revM06 gives matlockite-type SrFBr (P4/nmm) a computed smallest valence-to-conduction band gap at the same k-point of 8.134 eV. GGA-PBEsol gives CdZn4Se4Te (Imm2) a computed smallest valence-to-conduction band gap at the same k-point of 0.657 eV. HISS gives PtSnSeS2 (C2/m) a computed smallest valence-to-conduction band gap at the same k-point of 2.326 eV. LDA predicts that InGaN2 (R-3m) (under biaxial strain of +1.6% in the (10-10) plane, other dimensions fixed) has a computed smallest valence-to-conduction band gap at the same k-point of 0.267 eV. Measurements on In0.5Ga0.5N (alloy, wurtzite, P63mc) find a band gap of 1.75 eV (film, 295 K, optical absorption). DD-r2SCANH gives tellurium dioxide (C2) (at p = 3 GPa) a computed smallest valence-to-conduction band gap at the same k-point of 4.326 eV. When TeO2 (alpha-TeO2 (paratellurite), P41212) at ambient pressure is measured, the smallest direct gap is 3.79 eV (powder, diffuse reflectance spectroscopy). MN12-SX gives K4GaBr5 (I4) (under biaxial strain of +3% in the (001) plane, other dimensions fixed) a computed smallest valence-to-conduction band gap at the same k-point of 4.258 eV. r2SCAN0 gives RbCdBiF6 (P312) (on the lattice of RbHgBiF6) a computed smallest valence-to-conduction band gap at the same k-point of 7.088 eV. LDA gives BiSc3S2Te4 (R3m) a computed smallest valence-to-conduction band gap at the same k-point of 0.788 eV. HSE predicts that Y3Sc2InN6 (C2/m) has a computed smallest valence-to-conduction band gap at the same k-point of 1.706 eV. evGW@r2SCAN predicts that In5AlN6 (P31m) has a computed smallest valence-to-conduction band gap at the same k-point of 0.818 eV. HISS predicts that chalcopyrite zinc silicon nitride (+2% (110) biaxial strain) has a computed smallest valence-to-conduction band gap at the same k-point of 5.517 eV, a ΔE vs. the undeformed cell of 11.98 meV per atom and a mean in-plane normal stress in the tension-positive convention of 9.306 GPa. HSEsol gives Ca2H2BrI (P4mm) a computed smallest valence-to-conduction band gap at the same k-point of 4.747 eV. r2SCAN+rVV10 gives InGa2Te2Se (Cm) (under biaxial strain of +3% in the (001) plane, other dimensions fixed) a computed smallest valence-to-conduction band gap at the same k-point of 1.287 eV. LDA predicts that Ca2SnGeTe4 (P2/m) has a computed smallest valence-to-conduction band gap at the same k-point of 1.069 eV. GW (G₀W₀@r2SCAN) gives 1:2 ordered perovskite barium magnesium tantalate a computed smallest valence-to-conduction band gap at the same k-point of 5.385 eV. HSE predicts that NaYSe2 (P-3m1) has a computed smallest valence-to-conduction band gap at the same k-point of 3.607 eV. HISS predicts that In3GaSe4 (R3m) has a computed smallest valence-to-conduction band gap at the same k-point of 1.451 eV. r²SCAN gives Cs2AgF3 (Immm) a computed smallest valence-to-conduction band gap at the same k-point of 2.775 eV. B3LYP gives ZnAlAsSe (R3m) a computed smallest valence-to-conduction band gap at the same k-point of 2.793 eV. AM05 predicts that CdInGaSe2Te2 (C2) (-1.2% uniaxial strain along [001]) has a computed smallest valence-to-conduction band gap at the same k-point of 0.935 eV. DSH predicts that potassium aluminate (C2) has a computed smallest valence-to-conduction band gap at the same k-point of 8.061 eV. HSE gives fergusonite lutetium niobate (+1.6% uniaxial deformation along [100]) a computed smallest valence-to-conduction band gap at the same k-point of 5.346 eV. GGA-PBEsol gives Cs2K3NaH4F2 (C2) (under biaxial strain of +1.5% in the (001) plane, other dimensions fixed) a computed smallest valence-to-conduction band gap at the same k-point of 3.116 eV. HSE predicts that Mg4ZnS2Te3 (R3m) has a computed smallest valence-to-conduction band gap at the same k-point of 2.206 eV and a hole conductivity effective mass (directional harmonic mean) of 0.406 m_e.